First-principles data

LDA gives Cd2Pb in Fm-3m a lowest q = 0 optical phonon frequency ν_opt (minus sign if imaginary) of 78.99 cm⁻¹.

AM05 gives AgAlS2 in P3m1 (-0.5% uniaxial strain along [11-20]) an E_strained − E_unstrained of 0.165 meV per atom and a tension-positive uniaxial stress of -0.541 GPa.

r2SCAN predicts that ZrIr in Pmma has a near-Fermi-level density of states (DOS, window half-width ≈ 0.4 eV) of 0.625 states/eV per atom.

PBEsol gives TaNb2Co2Al7 in Cm (+0.75% uniaxial strain along [010]) a volume of 15 A^3/atom.

PBEsol+DMFT gives ZrTa2Fe3 in P4/mmm (+2.4% biaxial strain in the (001) plane, other dimensions held) a maximum dynamically screened moment of a d shell in the paramagnetic state of 0.725 μB, a maximum instantaneous local moment of a d shell of 1.834 μB and a quasiparticle mass enhancement of 1.984.

PBEsol gives ordered In0.75Ga0.25P0.25As0.75 in Cm (+2% biaxial strain in the (001) plane, other dimensions held) an E_strained − E_unstrained of 8.115 meV per atom and a direction-averaged in-plane stress σip (positive for tension) of 2.584 GPa.

MACE-MPA-0 (machine-learned potential) gives Mn2RuC6P6 in P-31m a volume of 18 A^3/atom.

HSE06 predicts that NpCl3 (neptunium(III) chloride) in P63/m (+0.5% uniaxial strain along [0001]) has a magnetic moment of 1.0 Bohr magnetons per atom.

MN15 predicts that NaC (disodium acetylide) in Immm has a calculated bandgap of 5.9 eV.

PET-MAD-S 1.6 (machine-learned potential) predicts that LuB2C2 in P4/mbm has a volume of 10 A^3/atom. Experiment gives it a volume of 9.76 Å³/atom (diffraction).

PBEsol+DMFT predicts that MoInOF2 in P4/mmm has a maximum dynamically screened moment of a d shell in the paramagnetic state of 1.481 μB, a maximum instantaneous local moment of a d shell of 2.030 μB and a quasiparticle mass enhancement of 3.104.

r²SCAN+D3(BJ) gives ZrSe3 in Cmcm (at 2 GPa) a unit-cell parameter a of 5.348 Å, a b of 18.60 Å, a c-axis lattice parameter of 3.728 Å, a density ρ of 5.878 g/cm3, an average nearest-neighbor distance of 2.538 Å and a smallest first-neighbour distance of zirconium of 2.722 Å.

r2SCAN gives CaRuPb2O6 in R-3 (R-3 order with 50% unlike pairs) a volume of 14 A^3/atom.

vdW-DF-C09 gives SiF4 (tetrafluorosilane) in C2/c (+1% biaxial strain in the (001) plane) a volume of 12 A^3/atom. Measurements on unstrained SiF4 (I-43m) find a volume of 15.83 Å³/atom (diffraction).

HSE06 gives MoSn4S8Se2 in P3m1 a calculated bandgap of 0.0 eV.

PET-MAD-S 1.6 (machine-learned potential) predicts that K3CuS2 in I41/amd has a bulk modulus B0 of 20 GPa.

PBEsol predicts that HfSc2Cu in P4/mmm has a heat of formation of -0.1 eV atom⁻¹.

PET-OMAD-S (machine-learned potential) predicts that Hf6WSi in Pm-3 has an isotropic aggregate VP of 3.628 km/s, an isotropic aggregate VS of 1.815 km/s and a θD from elastic constants of 225.4 K.

RPA@r²SCAN gives Ta3WC4 in Pm-3m a heat of formation of -0.5 eV atom⁻¹.

r2SCAN predicts that V5W4 in P-3m1 has a volume of 14 A^3/atom.

PBEsol gives ordered CaAlSi0.5Ge0.5O4F in C2 a Voigt–Reuss–Hill shear modulus of 67.99 GPa, an isotropic Young's modulus in the Voigt–Reuss–Hill (VRH) scheme of 172.3 GPa, a polycrystalline Poisson's ratio ν (Hill average) of 0.267, an isotropic aggregate VP of 7.553 km/s and an isotropic aggregate VS of 4.259 km/s.

PBEsol+DMFT gives HfTi3C3Si in R3m (-0.5% uniaxial strain along [0001]) a maximum dynamically screened moment of a d shell in the paramagnetic state of 0.067 μB, a maximum instantaneous local moment of a d shell of 1.533 μB and a quasiparticle mass enhancement of 1.078.

PET-OMAD-S (machine-learned potential) gives ordered In0.6Al0.4P0.6As0.4 in R3m a lowest q = 0 optical phonon frequency ν_opt (minus sign if imaginary) of 36.25 cm⁻¹.

r2SCAN gives stannite-type CZSiS (-1.6% biaxial strain in the (110) plane) a lowest photon energy hν with α ≥ 10 μm⁻¹ of 3.065 eV, a R at 589 nm of 23.76 %, a n(589 nm) of 2.901, an extinction coefficient k at 589 nm of 0.062, a n(193 nm) of 2.355 and an extinction coefficient k at 193 nm of 1.540.

LDA gives Zr2HgAl in P4/mmm a near-Fermi-level density of states (DOS, window half-width ≈ 0.2 eV) of 0.751 states/eV per atom and an avg. Fermi velocity vF of 3.902 10⁵ m/s.

r²SCAN+rVV10 gives Ta2CrTe6 in C2/m a near-Fermi-level density of states (DOS, window half-width ≈ 0.2 eV) of 0.522 states/eV per atom, an electron spin polarization in an energy window around EF of 17.82 % and a largest local spin magnetic moment μ_spin of 3.186 μB.

r2SCAN predicts that RhCo3Ni2 in Amm2 has a near-Fermi-level density of states (DOS, window half-width ≈ 0.2 eV) of 0.823 states/eV per atom, an electron spin polarization in an energy window around EF of -64.22 %, a Voigt–Reuss–Hill shear modulus of 94.31 GPa, an isotropic Young's modulus in the Voigt–Reuss–Hill (VRH) scheme of 248.5 GPa, a largest local spin magnetic moment μ_spin of 2.037 μB and a polycrystalline Poisson's ratio ν (Hill average) of 0.318.

PBEsol gives LiNO3 (lithium nitrate) in R-3c (+1.5% uniaxial strain along [1-100], other dimensions held) a static εr of 7.

HSE06 gives In2Al3NP4 in R3m a heat of formation of -0.4 eV atom⁻¹.

HSE06+D3(BJ) gives GeAsSe in Pnna (+1.5% biaxial strain in the (001) plane) a calculated bandgap of 2.2 eV.

rSCAN predicts that InGaNAs in Pmm2 has a near-Fermi-level density of states (DOS, window half-width ≈ 0.4 eV) of 0.057 states/eV per atom.

HSE06 predicts that Co2Ag3Ni3 in Amm2 has a calculated bandgap of 0.0 eV.